Calculated properties

Q: What does DFT-PBE give for the (010) face of ordered Ge0.5Si0.5O2 (space group Pc) (film thickness 21.2 Å) (remark: doubtful: it includes the strain energy of another functional's geometry)?
A: The surface energy γ is 1.36 J/m2.

Q: What does PET-OMAD-S (machine-learned potential) give for the (110) face of ordered Sc0.8Al0.2N (space group I4/m) (film thickness 14.7 Å)?
A: The surface energy γ is 2.14 J/m2.

Task: estimate the DFT-PBEsol result for the rhodium tantalum oxide RhTaO4 (space group I41md) (remark: doubtful).
Answer: ε(0) 23.6

Q: What does PET-OMat-S (machine-learned potential) give for W2MoGeSi5 (space group Cm)?
A: The volume is 13.9 Å3/atom.

Q: What does PET-OMAD-S (machine-learned potential) give for the Ta-Cu-Al compound Ta2CuAl (space group Pmmm)?
A: The lowest zone-centre optic mode frequency (negative when imaginary) is 68.96 cm^-1.

Q: What does revTPSS give for a neutral S_Ni center in nickel cobalt sulfide (space group I41/amd) (28-site supercell, all Δμ = 0 relative to the elemental phases) (remark: doubtful: it includes the strain energy of another functional's geometry)?
A: The ΔE_f is 3.33 eV.

Q: What does DFT-r2SCAN give for a Sb_Si center in ordered Sn0.5Si0.5O2 (space group I-4) (1-in-5 replacement)?
A: The total magnetic moment per cell is 1 Bohr magnetons and the max. atomic spin moment m_s is 0.106 Bohr magnetons.

Q: What does HSE06+D3(BJ) give for LiNbO3-type lithium tantalate?
A: The calculated largest energy gap near the Fermi level is 5.391 eV and the calculated occupied-unoccupied gap is 5.391 eV.
Experimentally, it has a band gap of 4.7 eV.

Q: What does DFT-r2SCAN give for the (001) face of cadmium oxide (space group P42/mnm) (film thickness 5.4 Å)?
A: The ionisation energy is 5.58 eV.

Q: What does DFT-r2SCAN give for In6Ga6AsP2Sb9 (space group P1)?
A: The theoretical density is 5.444 g/cc, the nearest-neighbor distance averaged over all atoms is 2.574 angstrom, the a is 8.766 angstrom, the unit cell dimension b is 9.792 angstrom, the c is 9.793 angstrom and the mean nearest-neighbour (NN) distance of arsenic for a coordination number of 4 is 2.622 angstrom.

Q: What does DFT-PBEsol give for the (10-10) face of α-scandium (film thickness 17.2 Å) (remark: doubtful: it includes the strain energy of another functional's geometry)?
A: The surface energy γ is 1.30 J/m2.

Task: estimate the PBE+D3(BJ) result for a neutral V_Ge center (site 1 of 2) in a sheet of GeAsSe (24-site supercell, all Δμ = 0 relative to the elemental phases) (remark: doubtful: it includes the strain energy of another functional's geometry).
Answer: ΔE_f 2.23 eV

Task: estimate the DFT-PBEsol result for the titanium tantalum carbide TiTaC (space group R3m).
Answer: B_0 199 GPa

Task: estimate the DFT-r2SCAN result for KCrSbAsS7 (space group P1).
Answer: max. atomic spin moment m_s 2.853 Bohr magnetons

Q: What does DFT-PBEsol give for the (100) surface of Zn5S3Se2 (space group C2) (13.0 Å film)?
A: The nearest-neighbor distance averaged over all atoms is 2.289 angstrom, the z_max − z_min of the slab's atomic positions is 12.79 angstrom and the closest atom–atom distance is 2.132 angstrom.

Q: What does DFT-PBEsol give for the Co-Cu compound CoCu (space group C2/m)?
A: The volume is 10.9 Å3/atom.

Q: What does WC give for the (110) surface of Al (space group Fm-3m) (8.5 Å film)?
A: The workfunction is 3.91 eV.
Experimentally, it has a work function of 4.28 eV (fcc, (110) face).

Task: estimate the PBE+D2 result for the (110) face of zinc-blende Si0.5Ge0.5 (d_slab = 7.9 Å, hydrogen termination).
Answer: ionisation energy 4.57 eV

Task: estimate the DFT-r2SCAN result for a neutral N interstitial in ScInN2 (space group Pm) (24-atom cell, from the pure elements).
Answer: ΔE_f 3.48 eV

Task: estimate the optB88-vdW result for the (11-20) surface of IrNi3 (space group R-3m) (5.2 Å film).
Answer: magnetic moment 0.53 μ_B/atom

Q: What does DFT-r2SCAN give for ordered CaI1.5Br0.5 (space group C2/m)?
A: The E_form is -2.09 eV/atom.

Q: What does DFT-r2SCAN give for cadmium metagermanate (space group R-3c)?
A: The volume is 10.4 Å3/atom.
Measurements on CdGeO3 (C2/c) find a volume of 12.98 Å³/atom (diffraction).

Task: estimate the SevenNet-l3i5 (machine-learned potential) result for a neutral C vacancy (next to 3 Al and 3 Hf) in Al4Hf2C5 (space group R-3m) (33-atom cell, from the pure elements).
Answer: ΔE_f 1.11 eV

Q: What does DFT-PBEsol give for the (010) surface of Y4InN5 (space group Immm) (7.3 Å film)?
A: The nearest-neighbor distance averaged over all atoms is 2.342 angstrom, the z_max − z_min of the slab's atomic positions is 4.799 angstrom and the closest atom–atom distance is 2.310 angstrom.

Q: What does DFT (LDA) give for a neutral V_Ge center (next to 4 Ge) in tin germanide SnGe2 (space group P3m1) (24-atom supercell, Ge-rich conditions)?
A: The ΔE_f is 1.59 eV.

Q: What does DFT-r2SCAN give for the cadmium iron oxide CdFeO2 (space group I4122) (remark: doubtful)?
A: The volume is 13.8 Å3/atom.

Task: estimate the DFT-r2SCAN result for the Co-Cu compound CoCu2 (space group I4/mmm) (remark: doubtful: it includes the strain energy of another functional's geometry).
Answer: E_form 0.12 eV/atom

Q: What does PET-OMat-S (machine-learned potential) give for an Al_Ga center in stannite CuZn2GaS4 (1-in-4 replacement)?
A: The energy of substitution is -0.97 eV.

Q: What does DFT-PBEsol give for the (110) face of cubic zirconium nitride (film thickness 11.3 Å)?
A: The nearest-neighbor distance averaged over all atoms is 2.207 angstrom, the z_max − z_min of the slab's atomic positions is 9.484 angstrom and the closest atom–atom distance is 2.151 angstrom.

Task: estimate the rev-vdW-DF2 result for PtSSe (space group P21/m) (remark: doubtful).
Answer: DOS within ~0.2 eV of E_F 0.153 states/eV per atom

Task: estimate the PW91 result for the (100) surface of TaW (space group C2/m) (11.2 Å film).
Answer: DOS within ~0.2 eV of E_F 0.940 states/eV per atom

Q: What does DFT-PBE give for Al5InP3As3 (space group Cm)?
A: The hole effective mass (harmonic mean over directions) is 0.280 mₑ and the ΔH_mix relative to In2PAs (Cm) and Al2PAs (Cm) is 8.857 meV/atom.